Computed values

At the r²SCAN+D3(BJ) level, PtSe<sub>2</sub>Te<sub>2</sub>Zr (space group No. 156) shows a volume of 25.7 Å³ per atom.

At the BLYP level, RbCl (space group P63/mmc) shows a volume of 39.7 Å³ per atom. When RbCl (Fm-3m) is measured, the volume is 35.60 Å³/atom (diffraction).

According to HSE06, marcasite-type N<sub>2</sub>Ru (under 6 GPa pressure) has a volume of 8.6 Å³ per atom.

At the PET-MAD-S 1.6 (machine-learned potential) level, Hg<sub>2</sub>SiTe<sub>4</sub> (space group No. 121) shows a volume of 34.8 Å³ per atom.

At the GGA-PBEsol level, trigonal AlGaIn2N4 (space group P3m1) shows a volume of 13.2 Å³ per atom.

At the r²SCAN+D3(BJ) level, Al<sub>2</sub>GaInO<sub>6</sub> (space group No. 148) shows a volume of 10.4 Å³ per atom.

At the GGA-PBEsol level, AlTaV (space group No. 74) shows a volume of 15.1 Å³ per atom.

At the r²SCAN-L level, LaSbSc (space group No. 139) shows a volume of 28.6 Å³ per atom.

According to MS-PBEl, BiCuFSr (space group No. 129) has a volume of 22.1 Å³ per atom.

At the PET-OMat-S (machine-learned potential) level, hexagonal BMg<sub>3</sub>N<sub>3</sub> shows a volume of 12.7 Å³ per atom. Experimentally, it has a volume of 12.46 Å³/atom (diffraction).

According to HSE06, AgCuSSiTe<sub>3</sub>Zn (space group No. 1) (ε<sub>biax</sub> = +1.6% in the (001) plane) has a volume of 26.4 Å³ per atom.

At the r²SCAN+SOC level, PtV<sub>8</sub> (space group No. 139) shows a volume of 13.4 Å³ per atom.

At the GGA-PBEsol level, cubic Al1 Cl6 Cs2 K1 (space group Fm-3m, cubic) shows a volume of 29.4 Å³ per atom.

According to PET-OMAD-S (machine-learned potential), Cd5SSeTe3 (space group R3m) (-0.8% uniaxial strain along [0001]) has a volume of 30.9 Å³ per atom.

According to PET-MAD-S 1.6 (machine-learned potential), Al<sub>4</sub>AuCu (space group No. 97) has a volume of 15.9 Å³ per atom.

At the GGA-PBEsol level, BiCa<sub>2</sub>O<sub>6</sub>Sb (space group No. 146) shows a volume of 14.1 Å³ per atom.

According to r²SCAN, Al7NP3As3 (space group R3m) has a volume of 20.0 Å³ per atom.

According to r²SCAN+D3(BJ), BrCl (space group No. 8) has a volume of 31.7 Å³ per atom.

At the PET-MAD-S 1.6 (machine-learned potential) level, AsCu<sub>3</sub>S<sub>4</sub> (space group No. 215) (ε<sub>biax</sub> = +2% in the (111) plane) shows a volume of 18.7 Å³ per atom. Measurements on unstrained AsCu3S4 (Pmn21) find a volume of 18.46 Å³/atom (diffraction).

According to GGA-PBEsol, Mn<sub>2</sub>NiPt<sub>9</sub> (space group No. 164) (ε<sub>biax</sub> = +1.6% in the (0001) plane) has a volume of 14.6 Å³ per atom.

According to rigid-ion Morse (force field), rock-salt BaO (space group No. 225) has a volume of 20.8 Å³ per atom.

At the SevenNet-0 (machine-learned potential) level, zinc-blende ScN (space group F-43m) shows a volume of 14.7 Å³ per atom. In experiments on ScN (Fm-3m), the volume is 11.46 Å³/atom (diffraction).

According to LDA, BP (space group No. 187) (uniaxial [1-100] strain of -1%) has a volume of 15.4 Å³ per atom. Experimentally, unstrained BP (F-43m) has a volume of 11.77 Å³/atom (diffraction).

At the PET-OMAD-S (machine-learned potential) level, NbIr3 (space group Pm-3m) (+1% uniaxial strain along [111]) shows a volume of 14.7 Å³ per atom. As measured, unstrained NbIr3 (Pm-3m) has a volume of 14.75 Å³/atom (diffraction).

At the r²SCAN level, SbTe<sub>5</sub> (space group No. 10) (ε<sub>biax</sub> = +1% in the (001) plane) shows a volume of 33.6 Å³ per atom.

According to SevenNet-l3i5 (machine-learned potential), BaF<sub>6</sub>Te (space group No. 12) has a volume of 26.2 Å³ per atom. When BaF6Te (Fdd2) is measured, the volume is 16.11 Å³/atom (diffraction).

According to GGA-PBEsol, Ta2AgAl5 (space group P4/mmm) has a volume of 16.1 Å³ per atom.

According to HSE06, Bi<sub>3</sub>Cs<sub>2</sub>K<sub>2</sub>Mg<sub>4</sub>Sb (space group No. 107) has a volume of 36.6 Å³ per atom.

At the mBEEF level, Cs<sub>3</sub>F<sub>3</sub>O<sub>3</sub>W (space group No. 146) shows a volume of 22.4 Å³ per atom.

According to optB88-vdW, Al<sub>2</sub>MoW (space group No. 47) has a volume of 15.7 Å³ per atom.

According to LDA, AlCu (space group No. 221) (ε<sub>biax</sub> = +1.6% in the (001) plane) has a volume of 12.5 Å³ per atom. Measurements on unstrained AlCu (C2/m) find a volume of 14.03 Å³/atom (diffraction).

At the GGA-PBEsol level, La3Te2S (space group P-3m1) shows a volume of 29.7 Å³ per atom.